Simulation summary

When rhombohedral As2Te3 is calculated with vdW-DF3-opt2, the cell volume per atom is 28.1 Å^3/atom. Experiment gives As2Te3 (C2/m) a volume of 28.35 Å³/atom (300 K, diffraction). We ran r2SCAN+rVV10 on trigonal KLaHg2Se4 [P-3m1] and found that its electron effective mass for density of states calculations is 0.10 m0, its effective electron mass mn* in the direction of lowest mass is 0.08 m0, its electron effective mass in the heaviest direction is 0.21 m0, its energy separation to the next conduction band at the CBM is 0.84 eV, its valence-band DOS effective mass is 1.31 m0 and its minimum eigenvalue of the hole effective-mass tensor is 0.58 m0. We ran r2SCAN on Hg2SnSe4 [I-4] and found that its ion-clamped dielectric constant (r²SCAN) is 9.53. We ran GW (G0W0 from r2SCAN) on hexagonal NaSnAs [P63mc] (start: r²SCAN) and found that its calculated bandgap is 0.97 eV. In the lab, NaSnAs (P63mc) shows a band gap of 0.65 eV (powder, diffuse reflectance).